Computed values

InPt2Mg2 [Immm] by r2SCAN meta-GGA -> atomic volume 18.4 Å3/atom
InNiSr3O6 [P21/c] by r²SCAN+U -> atomic volume 13.6 Å3/atom
SnPbF6 [R-3] by r2SCAN meta-GGA -> atomic volume 17.3 Å3/atom
Y5Sb4S [I4/m] by r²SCAN+rVV10 -> atomic volume 27.9 Å3/atom
Al2Co2Y [I4/mmm] by r2SCAN meta-GGA -> atomic volume 16.2 Å3/atom
C19H16ClNO3 [P21] by r²SCAN+rVV10 -> atomic volume 9.8 Å3/atom
titanium monoxide (TiO) [Pmm2] by r²SCAN+U -> atomic volume 12.5 Å3/atom [observed: TiO (Fm-3m): volume = 9.11 Å³/atom (diffraction)]
YZr2Ga [Cmcm] by r2SCAN meta-GGA -> atomic volume 23.7 Å3/atom
YbPS3 [P21/c] by r2SCAN meta-GGA -> atomic volume 21.5 Å3/atom
OsCuNaO5 [C2/c] by r²SCAN+U -> atomic volume 12.7 Å3/atom
TlIO2Cl2 [Cmcm] by r²SCAN+rVV10 -> atomic volume 25.3 Å3/atom
In3Mo2Sc4C3 [C2/c] by r2SCAN meta-GGA -> atomic volume 16.6 Å3/atom
Y3CTe2 [C2/c] by r²SCAN+rVV10 -> atomic volume 24.8 Å3/atom
Ru3MnSc4 [I4/mmm] by r2SCAN meta-GGA -> atomic volume 16.9 Å3/atom
TaMoS4 [Cmm2] by r²SCAN+rVV10 -> atomic volume 19.0 Å3/atom
AgY4Te3 [Cmmm] by r²SCAN+rVV10 -> atomic volume 28.4 Å3/atom
Pd2Mg9Y [I41/amd] by r2SCAN meta-GGA -> atomic volume 21.1 Å3/atom
Pu5Si3 [I4/mcm] by r2SCAN meta-GGA -> atomic volume 23.3 Å3/atom [observed: volume = 22.16 Å³/atom (diffraction)]
C11H5N3O4 [P-1] by r²SCAN+rVV10 -> atomic volume 10.7 Å3/atom [observed: volume = 11.46 Å³/atom (295 K, diffraction)]
Cs2Se3S2 [C2/m] by r²SCAN+rVV10 -> atomic volume 34.6 Å3/atom
aluminum niobate (AlNbO4) [C2/m] by r2SCAN meta-GGA -> atomic volume 11.8 Å3/atom
Al3Pd2Ti3 [Pmmm] by r2SCAN meta-GGA -> atomic volume 15.4 Å3/atom
Al3Ir2La [P6/mmm] by r2SCAN meta-GGA -> atomic volume 18.1 Å3/atom
AuBa8P5 [I-4] by r²SCAN+rVV10 -> atomic volume 33.1 Å3/atom
MgTiRuIr [F-43m] by r2SCAN meta-GGA -> atomic volume 14.5 Å3/atom
YbIr2Si2 [I4/mmm] by r2SCAN meta-GGA -> atomic volume 16.3 Å3/atom
Pt3Ni3Mo [P63/m] by r2SCAN meta-GGA -> atomic volume 13.3 Å3/atom
α-palladium(II) chloride [Pnnm] by r²SCAN+rVV10 -> atomic volume 22.4 Å3/atom [observed: volume = 23.33 Å³/atom (diffraction)]
CuAsO4 [I-4] by r2SCAN meta-GGA -> atomic volume 12.7 Å3/atom
Y3C2 [R-3c] by r2SCAN meta-GGA -> atomic volume 19.7 Å3/atom
Zn3AuCu3 [P-1] by r2SCAN meta-GGA -> atomic volume 13.3 Å3/atom
Mg2PtO4 [Imma] by r2SCAN meta-GGA -> atomic volume 11.1 Å3/atom